First-principles data

[PBE] In4GaP5 [R3m], (11-20) surface, 6.2 Å film: ionisation energy = 5.27 eV
[PBE] Al4As3Sb [Cm], (010) surface, 4.1 Å film: ionisation energy = 5.48 eV
[PBEsol] ordered Ga₀.₂₅Al₀.₇₅Sb [R3m], (112̄0) surface plane, slab thickness = 8.7 Å: ionisation energy = 4.80 eV
[rev-vdW-DF2] Ge₂Si [Pmn2₁], (100) surface plane, slab thickness 3.9 Å, H-passivated: ionisation energy = 5.07 eV
[HSE03] CdSe, (10-10) film, about 11 Å thick, with S for the outermost Se: ionisation energy = 6.22 eV
[PBE0@PBE] ordered Ga₀.₅Al₀.₅N [R3m], (112̄0) surface plane, slab thickness = 6.3 Å: ionisation energy = 7.05 eV
[PBE] ordered Mg₀.₅Zn₀.₅O [P4/mmm], (110) surface plane, slab thickness = 6.4 Å: ionisation energy = 4.58 eV
[PBE] baddeleyite-type HfO₂, (001) surface plane, slab thickness = 7.8 Å: ionisation energy = 7.25 eV
[HSE03] ordered PbS₀.₈Te₀.₂ [R3̄m], (112̄0) surface plane, slab thickness = 4.3 Å: ionisation energy = 5.14 eV
[r2SCAN] TiPI [P3m1], nanosheet, thickness of 2 layers (remark: doubtful): ionisation energy = 3.92 eV
[LDA] rock-salt SrO, (110) surface plane, slab thickness = 7.2 Å: ionisation energy = 3.54 eV
[PBE] ScGaAlN3 [I4mm], (110) surface, 6.5 Å film: ionisation energy = 4.11 eV
[HSE06@PBE] rock-salt NaBr, (110) surface plane, slab thickness = 12.6 Å: ionisation energy = 6.83 eV
[PBE] SiO₂ [R32], (101̄0) surface plane, slab thickness = 9.3 Å: ionisation energy = 7.90 eV [observed: SiO2 (amorphous): ionisation energy = 9.4 eV]
[PBE] InGaAsSb [R3m], (11-20) surface, 6.6 Å film: ionisation energy = 4.77 eV
[LDA] GaAlO₃ [R3̄], (0001) surface plane, slab thickness = 17.7 Å: ionisation energy = 7.03 eV
[PBE+D3(BJ)] rhombohedral MoS₂, nanosheet, thickness of 5 layers (remark: doubtful): ionisation energy = 5.29 eV [observed: MoS2 (2H monolayer, P63/mmc): ionisation energy = 6.02 eV (monolayer, UPS)]
[HSE03] AlN, neutral N-on-Al antisite in a sheet, supercell of 32 atoms (remark: doubtful: differences from other cells or methods may come from unequal k-meshes, smearings or other settings): ionisation energy = 2.94 eV
[HSE06@PBE] KAgO₂ [P2₁/c], (010) surface plane, slab thickness = 7.4 Å: ionisation energy = 5.31 eV
[HSE06] MgSiAs₂, (112̄0)-oriented slab, slab thickness of about 10 Å, indexed in the ordered cell, As atoms nearest the surface replaced with Sb: ionisation energy = 5.00 eV
[PBEsol] Ca₂NH [P3̄m1], (101̄0) surface plane, slab thickness = 12.0 Å: ionisation energy = 2.06 eV
[PBE+D3(BJ)] hexagonal GaTe [P63/mmc], sheet, 1 layer: ionisation energy = 5.32 eV [observed: GaTe (C2/m): ionisation energy = 4.95 eV]
[r2SCAN] SrCd2Sb2 [P-3m1], (11-20) surface, 9.4 Å film: ionisation energy = 4.11 eV
[PBE+D3(BJ)] hexagonal ZnS, (112̄0) surface plane, slab thickness = 11.3 Å: ionisation energy = 6.14 eV [observed: ZnS (phase not stated): ionisation energy = 7.5 eV (photothreshold)]